monoclinic ordered Cs2Li2CuGaSe2.5S1.5 [C2, No. 5]
functional: r²SCAN
atomic volume: 25 A^3/atom

tetragonal Cu3 Se4 V1 [I-42m, No. 121]
functional: r²SCAN
atomic volume: 21 A^3/atom

hexagonal InGaO3 [P63/mmc]
functional: HSE
atomic volume: 11 A^3/atom
experiment: volume 11.42 Å³/atom (diffraction)

Cs2O [Pnnm]
functional: r²SCAN
atomic volume: 33 A^3/atom
experiment: Cs2O (R-3m): volume 33.10 Å³/atom (diffraction)

tetragonal Ba5 K1 Sc4 Sn4 [P4/mmm, No. 123]
functional: r2SCAN+rVV10
atomic volume: 38 A^3/atom

SrCa12Bi4Se2Br10 [I4/mmm]
functional: r²SCAN
atomic volume: 33 A^3/atom

BaLa2Rh [R3m]
functional: r²SCAN
atomic volume: 40 A^3/atom

Li3Sb(OH)6Cl2 [C2]
functional: r2SCAN+rVV10
atomic volume: 11 A^3/atom

tetragonal Mn1 O5 Tc1 [I-4, No. 82]
functional: r²SCAN
atomic volume: 13 A^3/atom

Ti4Au2SiC2 [R3m]
functional: r²SCAN
atomic volume: 14 A^3/atom

triclinic ordered In0.5Ga1.5O3 [P-1, No. 2]
functional: HSE
atomic volume: 11 A^3/atom

hexagonal B6 Mg2 Na1 Sc2 [P-6m2, No. 187]
functional: r2SCAN+rVV10
atomic volume: 13 A^3/atom

trigonal ordered Na0.5Li0.5ScTe2 [P3m1, No. 156]
functional: r2SCAN+rVV10
atomic volume: 28 A^3/atom

cubic Mg1 Ni4 Sn1 [F-43m, No. 216]
functional: r²SCAN
atomic volume: 13 A^3/atom

tetragonal Fe1 Pb1 Pd3 [I4/mmm, No. 139]
functional: r²SCAN
atomic volume: 17 A^3/atom

triclinic Co1 Cu7 O32 W8 [P1, No. 1]
functional: r²SCAN
atomic volume: 11 A^3/atom